Q: What does r2SCAN meta-GGA give for Ag2Ga2TeSe3 (space group Fmm2)?
A: The volume is 26.2 Å³ per atom.

Task: estimate the HSE06 hybrid DFT result for BiNaS2 (space group P-6m2, No. 187).
Answer: calculated band gap 2.15 eV
In the lab, BiNaS2 (alloy, Fm-3m) shows a band gap of 1.4 eV (nanostructure, optical absorption).

Q: What does GFN1-xTB (tight binding) give for ordered Si2.5Ge0.5N4 (space group Pm, No. 6) (uniaxially strained by -0.75% along [100])?
A: The hole mass (harmonic mean over directions) is 1.682 m_e.

Task: estimate the GGA-PBE result for O6SnSrTi2 (space group Amm2, No. 38).
Answer: formation energy -2.72 eV per atom

Task: estimate the rev-vdW-DF2 result for Sn2GeSe6 (space group P-31m) (remark: doubtful: the gap is so narrow that the bands may be crossed or inverted).
Answer: calculated band gap 0.14 eV

Q: What does MS2 give for Si4TiW2Zr (space group Pmm2, No. 25) (cell parameters taken from TiW2TaSi4)?
A: The density of states within about 0.2 eV of the Fermi level is 0.474 states/eV per atom.

Task: estimate the r2SCAN meta-GGA result for BaO6SrZr2 (space group I-42m, No. 121).
Answer: volume 14.4 Å³ per atom

Task: estimate the HSE06@PBE result for a two-dimensional (2D) nanosheet of HfSTe (+1.5% in-plane biaxial strain).
Answer: calculated smallest direct gap 1.530 eV

Task: estimate the DFT-LDA result for zinc blende Si0.5Ge0.5.
Answer: volume 20.6 Å³ per atom

Q: What does PBE0 give for cubic KO3Ta ((111) biaxial strain, ε = +2.4%)?
A: The calculated smallest direct gap is 4.599 eV.
In the lab, unstrained KO3Ta (Pm-3m) shows a smallest direct gap of 4.15 eV (295 K, spectroscopic ellipsometry).

Q: What does PBE0@PBE give for Al2GaInSb4 (space group Pm, No. 6) (uniaxially strained by -0.5% along [001])?
A: The calculated smallest direct gap is 1.458 eV.

Q: What does rev-vdW-DF2 give for NbTe4W (space group P-6m2, No. 187) (uniaxially strained by +1% along [1-100])?
A: The lattice constant a is 3.626 Å, the lattice constant c is 13.85 Å, the density is 8.341 g/cm³, the mean distance to the nearest neighbour is 2.770 Å, the shortest distance from Te to its first shell of neighbours is 2.748 Å and the longest distance from Te to its first shell of neighbours is 2.800 Å.

Task: estimate the GLLB-SC result for MgZnO2 (space group P3m1) (+2% biaxial strain in the (10-10) plane, other dimensions held).
Answer: electron effective mass 0.32 electron masses

Task: estimate the GGA-PBE result for RbReO4 (space group I41/a) (remark: doubtful).
Answer: hole mass (harmonic mean over directions) 7.668 m_e

Q: What does GGA-PBE give for Co2GeSiTi2 (space group Pmn2_1, No. 31)?
A: The formation energy is -0.71 eV per atom.

Task: estimate the PET-MAD-S 1.6 (machine-learned potential) result for Al2Sn (space group P-3m1, No. 164).
Answer: shear modulus (Hill average) 6.09 GPa, Young's modulus (Hill average) 17.71 GPa, elastic constant C11 77.32 GPa, elastic constant C12 53.80 GPa, elastic constant C13 53.48 GPa and elastic constant C33 96.86 GPa